Computed values

Within PET-OMat-S (machine-learned potential), OsRu3Sb8 (C2/m) is found to have a lowest optical phonon at the zone centre (negative if imaginary) of 66.49 cm⁻¹.

the W-Ru-Ir-Co compound WRuIrCo (Pmmm) (under uniaxial strain of +0.75% in the [100] direction) was studied in PBEsol, where its lowest optical phonon at the zone centre (negative if imaginary) equals 98.57 cm⁻¹.

Within SevenNet-0 (machine-learned potential), CoNiCuAl3 (Cmcm) (remark: doubtful: it relaxed to a cell whose proportions differ from the given one's by over 8%) is found to have a lowest optical phonon at the zone centre (negative if imaginary) of -69.52 cm⁻¹.

wurtzite SiC (shear strain of +3.38% between the [0001] and [1$\bar{1}$00] directions) was studied in revPBE, where its lowest optical phonon at the zone centre (negative if imaginary) equals 256.3 cm⁻¹, its mean electronic relative permittivity equals 7.116 and its long-wavelength refractive index (mean over directions) equals 2.668. When unstrained SiC (2H, P63mc) is measured, the electronic permittivity is 6.84 (along c) and the refractive index is 2.6686 (at 500 nm).

Within PBE, B$_{3}$PAsSb (P3m1) is found to have a lowest optical phonon at the zone centre (negative if imaginary) of 105.0 cm⁻¹, a mean electronic relative permittivity of 10.36 and a long-wavelength refractive index (mean over directions) of 3.218.

CaSrO$_{4}$ (calcium strontium oxide) (I422) was studied in MACE-MPA-0 (machine-learned potential), where its lowest optical phonon at the zone centre (negative if imaginary) equals 155.6 cm⁻¹.

Within PET-OMat-S (machine-learned potential), Ba$_{2}$NbTiO$_{6}$ (barium niobium titanium oxide) (P4/mmm) is found to have a lowest optical phonon at the zone centre (negative if imaginary) of -62.99 cm⁻¹.

SiGe (P3m1) was studied in PET-OMAD-S (machine-learned potential), where its lowest optical phonon at the zone centre (negative if imaginary) equals 66.08 cm⁻¹.

Within PBEsol+D3(BJ), ZB InP (-1% (001) biaxial strain) is found to have a lowest optical phonon at the zone centre (negative if imaginary) of 313.3 cm⁻¹.

Mg$_{3}$CdO$_{4}$ (magnesium cadmium oxide) (Pm$\bar{3}$m) (with the lattice vectors of Mg$_{3}$ZnO$_{4}$) was studied in PBE, where its lowest optical phonon at the zone centre (negative if imaginary) equals 132.3 cm⁻¹.

CuPt-ordered InGaAs$_{2}$ (-2% (0001) biaxial strain) was studied in PBEsol, where its lowest optical phonon at the zone centre (negative if imaginary) equals 45.17 cm⁻¹.

In$_{2}$GaAlN$_{4}$ (indium gallium aluminum nitride) (Cm) was studied in PBE, where its lowest optical phonon at the zone centre (negative if imaginary) equals 92.08 cm⁻¹.

PbSrTi$_{2}$O$_{6}$ (lead strontium titanium oxide) (P4mm) (with the lattice vectors of BaSrTi$_{2}$O$_{6}$) was studied in PBE, where its lowest optical phonon at the zone centre (negative if imaginary) equals -107.5 cm⁻¹, its mean electronic relative permittivity equals 6.490, its long-wavelength refractive index (mean over directions) equals 2.547 and its birefringence (extraordinary less ordinary index) equals -0.179. When Pb0.5Sr0.5TiO3 (alloy) is measured, the refractive index is 2.27 (film, at 532 nm).

B2 ScRu (Pm$\bar{3}$m) (-1.5% (001) biaxial strain) was studied in PBE, where its lowest optical phonon at the zone centre (negative if imaginary) equals 215.2 cm⁻¹.

Within PET-OMat-S+D3(BJ) (machine-learned potential), TaNbP$_{2}$ (tantalum niobium phosphide) (Imm2) is found to have a lowest optical phonon at the zone centre (negative if imaginary) of 162.6 cm⁻¹.

NaYAsBr (P4/mmm) was studied in optB88-vdW, where its lowest optical phonon at the zone centre (negative if imaginary) equals 64.12 cm⁻¹.

vacancy-ordered double perovskite Cs2SnCl6 (Fm-3m) (-2% biaxial strain in the (110) plane) was studied in PET-OMAD-S (machine-learned potential), where its lowest optical phonon at the zone centre (negative if imaginary) equals 40.12 cm⁻¹.

Within r2SCAN, MgZnO$_{2}$ (magnesium zinc oxide) (Cmmm) (-1.6% (001) biaxial strain) is found to have a lowest optical phonon at the zone centre (negative if imaginary) of 62.60 cm⁻¹.

β-tin Si (I41/amd) was studied in LAK, where its lowest optical phonon at the zone centre (negative if imaginary) equals 123.8 cm⁻¹.

cubic perovskite KMgF$_{3}$ was studied in PBE, where its lowest optical phonon at the zone centre (negative if imaginary) equals 143.9 cm⁻¹, its mean electronic relative permittivity equals 2.050, its long-wavelength refractive index (mean over directions) equals 1.432 and its birefringence (extraordinary less ordinary index) equals 0.000. Experimentally, it has an electronic permittivity of 1.85 (single crystal, infrared reflectivity at room temperature) and a refractive index of 1.404 (powder, at 589 nm, grain immersion).

Within LDA, TiO$_{2}$ (titanium oxide) (Pca2$_{1}$) (with the lattice vectors of HfO$_{2}$) is found to have a lowest optical phonon at the zone centre (negative if imaginary) of -86.78 cm⁻¹, a mean electronic relative permittivity of 8.294 and a long-wavelength refractive index (mean over directions) of 2.880. As measured, unstrained TiO2 (phase not stated) has a refractive index of 2.9 (at 488 nm, 298 K). As measured, unstrained TiO2 (rutile, P42/mnm) has an electronic permittivity of 7.37 (weighted mean over directions).

Within LDA, PtS$_{2}$ (platinum sulfide) (P$\bar{3}$m1) (under uniaxial strain of +0.8% in the [1$\bar{1}$00] direction) is found to have a lowest optical phonon at the zone centre (negative if imaginary) of 294.8 cm⁻¹.

Within PBEsol, CdZnSeO (I2$_{1}$2$_{1}$2$_{1}$) is found to have a lowest optical phonon at the zone centre (negative if imaginary) of 44.28 cm⁻¹.

Within GFN1-xTB (tight binding), Ge$_{11}$Si (P3m1) is found to have a lowest optical phonon at the zone centre (negative if imaginary) of 34.32 cm⁻¹.

Within PBE, ScN (scandium nitride) (P6$_{3}$mc) (with the lattice vectors of InN) is found to have a lowest optical phonon at the zone centre (negative if imaginary) of 169.3 cm⁻¹.

Within PET-OMAD-S (machine-learned potential), Pb$_{4}$C$_{3}$Ge (Amm2) is found to have a lowest optical phonon at the zone centre (negative if imaginary) of 39.58 cm⁻¹.

Ni3Al4 (Cm) was studied in MEAM (force field) (remark: doubtful: it relaxed to a cell whose proportions differ from the given one's by over 8%), where its lowest optical phonon at the zone centre (negative if imaginary) equals 107.3 cm⁻¹.

cubic double perovskite Sr$_{2}$ZnWO$_{6}$ was studied in PET-OMat-S (machine-learned potential), where its lowest optical phonon at the zone centre (negative if imaginary) equals -139.7 cm⁻¹.

CdSe (cadmium selenide) (Fm$\bar{3}$m) (under uniaxial strain of +1.2% in the [111] direction) was studied in PBE, where its lowest optical phonon at the zone centre (negative if imaginary) equals 79.48 cm⁻¹.

Within PET-OMat-S (machine-learned potential), CaGeP$_{2}$ (P3m1) is found to have a lowest optical phonon at the zone centre (negative if imaginary) of 49.98 cm⁻¹.

Within MACE-MPA-0+D3(BJ) (machine-learned potential), Na$_{3}$InF$_{6}$ (sodium indium fluoride) (Fm$\bar{3}$m) (pressurized to 20 GPa) is found to have a lowest optical phonon at the zone centre (negative if imaginary) of -217.7 cm⁻¹.

the Pd-Fe-Pt compound Pd$_{4}$FePt$_{3}$ (I4/mmm) was studied in EAM (force field), where its lowest optical phonon at the zone centre (negative if imaginary) equals 71.12 cm⁻¹.